Calculations on In$_5$P$_2$As$_3$ in I$\bar{4}$m2 with MACE-MPA-0 (machine-learned potential) yield an elastic stiffness constant C$_{44}$ of 33.46 GPa, a ν$_H$ of 0.322, a Vickers hardness H$_V$ from an empirical formula of 3.595 GPa, an aggregate compressional wave velocity V$_P$ of 4.248 km s⁻¹, a polycrystalline transverse sound velocity of 2.176 km s⁻¹ and an elastic Debye temperature θ$_D$ of 237.8 K. Calculations on Ti$_2$RuNiAl$_2$ in P$\bar{6}$m2 with DFT-PBEsol yield a volume of 14.1 Å³ per atom. Calculations on Nb2Pt in I4/mcm with DFT (r2SCAN) yield a softest optical mode frequency at q = 0 (negative if unstable) of 89.90 cm^-1. Calculations on Ta$_2$W$_2$Cu in I4/mmm with hybrid DFT (HSE06) yield a volume of 16.0 Å³ per atom. Calculations on D03-ordered triiron aluminide (under biaxial strain of +3.6% in the (111) plane, other dimensions fixed) with DFT-PBEsol (remark: without LO-TO splitting) yield a highest Γ-point phonon frequency of 354 cm^-1. With DFT-PBEsol, we obtain for RhSn$_2$ in I4/mcm an enthalpy of formation of -0.46 eV per atom. Calculations on Ba$_2$YAg$_5$S$_6$ in C2/m (under biaxial strain of +1% in the (010) plane) with DFT (r2SCAN) (remark: without LO-TO splitting) yield a highest Γ-point phonon frequency of 317 cm^-1. Calculations on Pb3Ge11 in R3m with AM05 yield a D(E) averaged from about 0.4 eV below to about 0.4 eV above E$_F$ of 0.128 states/eV per atom. Calculations on Ba$_2$AgCu in R3m with DFT (LDA) yield an elastic stiffness constant C$_{44}$ of 0.25 GPa. With PET-MAD-S 1.6 (machine-learned potential), we obtain for Fr2ZnF5 in P4/mmm (+2% uniaxial strain along [110]) (remark: without LO-TO splitting) a highest Γ-point phonon frequency of 375 cm^-1. Calculations on ScSbSe in I4/mmm with r²SCAN-L yield a volume of 23.1 Å³ per atom. With DFT-PBEsol, we obtain for PbO$_2$ (lead dioxide) in Pnnm (remark: without LO-TO splitting) a highest Γ-point phonon frequency of 614 cm^-1. Measurements on PbO2 (P42/mnm) find a highest zone-centre phonon of 653 cm⁻¹ (Raman). Calculations on CoAuAg$_2$ in R3m (keeping the PtAuAg$_2$ lattice) with DFT-PBEsol yield a magnetic moment per atom of 0.44 μ_B/atom. Calculations on NiPdO$_2$ in I4$_1$22 with DFT-PBEsol yield an aggregate compressional wave velocity V$_P$ of 5.848 km s⁻¹, a polycrystalline transverse sound velocity of 2.472 km s⁻¹ and an elastic Debye temperature θ$_D$ of 375.1 K. With PET-OMAD-S (machine-learned potential), we obtain for RbLuSe2 in R-3m a modulus of rigidity (Hill average) of 25.04 GPa, a Young's modulus (Voigt–Reuss–Hill average) of 61.40 GPa, an elastic stiffness constant C$_{11}$ of 66.26 GPa, an elastic stiffness constant C$_{12}$ of 18.89 GPa, an elastic stiffness constant C$_{13}$ of 22.12 GPa and an elastic stiffness constant C$_{33}$ of 79.14 GPa. Calculations on MAX-phase niobium gallium carbide with vdW-DF2 yield a volume of 15.5 Å³ per atom.